First-principles data

PBEsol predicts that CdZn3Te4 (P3m1) has a cell length a of 4.348 Å and a unit-cell parameter c of 14.39 Å.

PBE predicts that tetragonal Ca1 Cu2 Si2 (I4/mmm, No. 139) has a cell length a of 4.075 Å and a unit-cell parameter c of 9.898 Å. Experimentally, it has a = 4.04, c = 10 Å.